perovskite-type GdRh3B by PBE => magnetic moment per atom 1.4 μB/atom [experimental value: saturation moment per atom 1.374 μB (cubic perovskite, ceramic, 2 K, isothermal magnetisation)]
Co (Fm-3m), +1% uniaxial deformation along [111] by WC => magnetic moment per atom 1.7 μB/atom [experimental value: unstrained Co (fcc, Fm-3m): saturation moment per atom 1.74 μB (saturation magnetization)]
Mn2CoPt (P4/mmm), on the lattice of Mn2CoNi by WC => magnetic moment per atom 2.2 μB/atom
Fe1 Mn1 Ni3 Pd3 (Amm2), -0.75% uniaxial deformation along [010] by PBE => magnetic moment per atom 1.2 μB/atom
Nb1 O6 Pb2 Ti1 (P4/mmm) by PBE (remark: doubtful) => magnetic moment per atom 0.0 μB/atom
Cr3 Li1 O6 (P2) by PBE+U => magnetic moment per atom 0.7 μB/atom
Nb1 S2 Se2 V1, ultrathin sheet by PBEsol (remark: doubtful) => magnetic moment per atom 0.1 μB/atom
F7 Fe1 Li2 Sc1 (Imma) by PBE+U => magnetic moment per atom 0.0 μB/atom
Co2 Cs4 O5 (C2/c) by PBE+U => magnetic moment per atom 0.0 μB/atom
Fe2 Hf1 O6 Sr1 (R3), (0001)-plane biaxial strain: +3%, cell clamped out of plane by mBJ => magnetic moment per atom 0.0 μB/atom
Al1 O6 V3 (R3), +1.2% uniaxial deformation along [0001] by PBE => magnetic moment per atom 0.6 μB/atom
Mn1 O2 Rb2 (Pbcn) by PBE+U => magnetic moment per atom 0.0 μB/atom
olivine-type LiNiPO4 by PBE+U => magnetic moment per atom 0.0 μB/atom
Bi1 Ni1 Pd2 (Pmma) by PBE => magnetic moment per atom 0.0 μB/atom
Al3 Ir1 Mn3 Sn1 (P-6m2), (0001)-plane biaxial strain: -2.4%, cell clamped out of plane by LDA => magnetic moment per atom 0.6 μB/atom
Fe3 N1 V1 (P4/mmm) by PBEsol (remark: doubtful) => magnetic moment per atom 0.7 μB/atom